When In2GaAs3 (I-4m2) is calculated with r²SCAN (remark: doubtful: it includes the strain energy of another functional's geometry), the energy of formation is -0.4 eV/atom.

When ordered CdS0.5Se0.5 (Cm) is calculated with r²SCAN, the energy of formation is -0.8 eV/atom.

We ran PET-MAD-S 1.6+D3(BJ) (machine-learned potential) on ordered ZnSe0.25Te0.75 (R3m) and found that its energy of formation is -0.6 eV/atom.

We ran GGA-PBEsol on HNiS2 (Cmcm) and found that its energy of formation is -0.3 eV/atom.

When ordered W0.5Mo0.5Al5 (P312) is calculated with optB88-vdW (remark: doubtful: it includes the strain energy of another functional's geometry), the energy of formation is -0.2 eV/atom.

When Li3Ag (I4/mmm) is calculated with r²SCAN, the energy of formation is -0.1 eV/atom.

When GaB3N2As2 (P3m1) is calculated with PET-OMAD-S (machine-learned potential), the energy of formation is -0.1 eV/atom.

When SiC (β, cubic, F-43m) is measured, the formation enthalpy is -65.3 kJ/mol (298 K). When 57R-SiC is calculated with GGA-PBE (remark: doubtful: it includes the strain energy of another functional's geometry), the energy of formation is -0.2 eV/atom.

When ScSbSeTe2 (Imm2) is calculated with PET-OMat-S (machine-learned potential), the energy of formation is -0.5 eV/atom.

When SrBi3 (Pm-3m) is calculated with LDA, the energy of formation is -0.5 eV/atom.

In experiments on Nb2N (P-31m), the formation enthalpy is -255.6 kJ/mol (298.15 K, combustion bomb calorimetry). We ran GGA-PBEsol on beta-Nb2N and found that its energy of formation is -1.1 eV/atom.

When NbN (phase not stated) is measured, the formation enthalpy is -56.2 kcal/mol (298 K). We ran GGA-PBE on zinc-blende NbN (F-43m) and found that its energy of formation is -0.7 eV/atom.

We ran GGA-PBE on HfZr2O6 (I4/mmm) and found that its energy of formation is -3.4 eV/atom.

We ran optB88-vdW on TaVAsP (Imm2) (remark: doubtful: it includes the strain energy of another functional's geometry) and found that its energy of formation is -0.6 eV/atom.

We ran LDA on Al4B4Sb5As3 (P3m1) and found that its energy of formation is 0.2 eV/atom.

We ran LDA on Cs2SeBr6 (Fm-3m) (remark: doubtful: it includes the strain energy of another functional's geometry) and found that its energy of formation is -1.3 eV/atom.

We ran GGA-PBEsol on ordered Hf0.25Ti0.75Si0.75Ge0.25 (Pm) (remark: doubtful: it includes the strain energy of another functional's geometry) and found that its energy of formation is -0.8 eV/atom.

We ran LDA on Hf4CP3 (Pmmm) (remark: doubtful: it includes the strain energy of another functional's geometry) and found that its energy of formation is -1.2 eV/atom.

We ran PBEsol+D3(BJ) on CuPt-ordered InP0.5As0.5 and found that its energy of formation is -0.1 eV/atom.

We ran r2SCAN+rVV10 on ordered Ga0.5Al0.5As0.5Sb0.5 (R3m) and found that its energy of formation is -0.4 eV/atom.

When Al3PSb2 (I-4m2) is calculated with WC, the energy of formation is -0.2 eV/atom.

We ran PW91 on ordered ZnSe0.5Te0.5 (P3m1) and found that its energy of formation is -0.6 eV/atom.

We ran optB88-vdW on CdSn3O4 (P4mm) and found that its energy of formation is -1.4 eV/atom.

We ran GGA-PBE on Zr2SiN4 (Pm) (remark: doubtful: it includes the strain energy of another functional's geometry) and found that its energy of formation is -1.3 eV/atom.